{"formula": "Ta2AlCo5", "sg": "C222", "case": "+1.2% uniaxial strain along [100]", "xc": "DFT (LDA)", "theoretical band gap [eV]": 0.00}
{"formula": "NaGaSi", "sg": "P63/mmc", "xc": "B3PW91", "theoretical band gap [eV]": 1.17}
{"formula": "B4CaV", "sg": "P6/mmm", "xc": "DFT-PBEsol", "theoretical band gap [eV]": 0.00}
{"formula": "CuRuZr4", "sg": "Cmmm", "case": "under biaxial strain of -0.5% in the (100) plane", "xc": "HISS", "theoretical band gap [eV]": 0.00}
{"formula": "CsCuNa2O2", "sg": "I4/mmm", "xc": "DFT-HSE06", "theoretical band gap [eV]": 3.54}
{"formula": "Cl3Na2Tl", "sg": "Immm", "xc": "DFT-PBEsol", "theoretical band gap [eV]": 3.16}
{"formula": "C2GaSnV4", "sg": "P-6m2", "xc": "OFR2", "theoretical band gap [eV]": 0.00}
{"formula": "Ga4HgLa2Pd2Zn", "sg": "C222", "xc": "HISS+SOC", "theoretical band gap [eV]": 0.00}
{"formula": "LaSc3", "sg": "Cmmm", "xc": "BEEF-vdW", "theoretical band gap [eV]": 0.00}
{"formula": "Ag2CO3", "sg": "P21/m", "case": "external pressure of 10 GPa", "xc": "DFT-r2SCAN", "theoretical band gap [eV]": 0.93, "experimental value": "Ag2CO3 (monoclinic, P21/m) at ambient pressure: band gap 2.5 eV"}
{"formula": "ordered Ge0.8Sn0.1Si0.1", "sg": "Cm", "xc": "DFT-HSE06", "theoretical band gap [eV]": 0.54}
{"formula": "CMo2Zr", "sg": "Cmmm", "xc": "DFT-HSE06", "theoretical band gap [eV]": 0.00}
{"formula": "Ca2Cl3O2", "sg": "C2/m", "case": "[100] axis strained uniaxially by -3%", "xc": "AM05", "theoretical band gap [eV]": 0.00}
{"formula": "1T-HfS2", "case": "external pressure of 4 GPa", "xc": "optB88-vdW", "theoretical band gap [eV]": 0.66, "experimental value": "HfS2 (P-3m1) at ambient pressure: band gap 1.96 eV (indirect)"}
{"formula": "B2NiPt", "sg": "Pmn21", "xc": "DFT-HSE06", "theoretical band gap [eV]": 0.00}
{"formula": "PtZn", "sg": "P4/nmm", "xc": "DFT-HSE06", "theoretical band gap [eV]": 0.00}
{"formula": "ordered GaAs0.2Sb0.8", "sg": "R3m", "xc": "DFT-PBEsol", "theoretical band gap [eV]": 0.00, "experimental value": "GaAs0.2Sb0.8 (alloy, F-43m): band gap 0.68 eV (polycrystal, 300 K, optical)"}
{"formula": "NaRbS", "sg": "P4/nmm", "case": "[001] axis strained uniaxially by +1%", "xc": "DFT (LDA)", "theoretical band gap [eV]": 2.33}
{"formula": "Al2GaN3", "sg": "Immm", "xc": "r2SCAN+D3(BJ)", "theoretical band gap [eV]": 3.39, "experimental value": "Al2GaN3 (alloy, P63mc): band gap 4.87 eV (film, optical transmittance and reflectance)"}
{"formula": "Al3B2Sb5", "sg": "Imm2", "xc": "mBJ", "theoretical band gap [eV]": 0.77}
{"formula": "ZnBi2ZrO6", "sg": "R3", "xc": "DFT-PBEsol", "theoretical band gap [eV]": 2.98}
{"formula": "Ni2PdPtSi2", "sg": "P4mm", "xc": "SCAN", "theoretical band gap [eV]": 0.00}
{"formula": "Al2MgSrZn", "sg": "Imm2", "xc": "DFT-r2SCAN", "theoretical band gap [eV]": 0.00}
{"formula": "AlB2GaSb4", "sg": "Pmm2", "xc": "DFT-HSE06", "theoretical band gap [eV]": 0.53}
{"formula": "As2Cd2CsRb", "sg": "P-3m1", "case": "same cell size and shape as CsKCd2As2", "xc": "DFT-HSE06", "theoretical band gap [eV]": 0.55}
{"formula": "Li5YO4", "sg": "C2/m", "xc": "DFT-HSE06", "theoretical band gap [eV]": 3.31}
{"formula": "BrHOSr", "sg": "P63mc", "xc": "DFT-HSE06", "theoretical band gap [eV]": 5.78}
{"formula": "BaF6Sn", "sg": "R-3m", "xc": "DFT-r2SCAN", "theoretical band gap [eV]": 5.99}
{"formula": "As2BaLiSc", "sg": "I-4m2", "xc": "DFT-PBEsol", "theoretical band gap [eV]": 0.50}
{"formula": "Ni2AuGa", "sg": "Fm-3m", "xc": "r2SCAN+SOC", "theoretical band gap [eV]": 0.00}
{"formula": "SnGe4C", "sg": "I-4m2", "case": "at 3 GPa", "xc": "DFT-HSE06", "theoretical band gap [eV]": 0.00}
{"formula": "CuZn2", "sg": "P4/nmm", "case": "under biaxial strain of -1.2% in the (001) plane", "xc": "TPSS", "theoretical band gap [eV]": 0.00}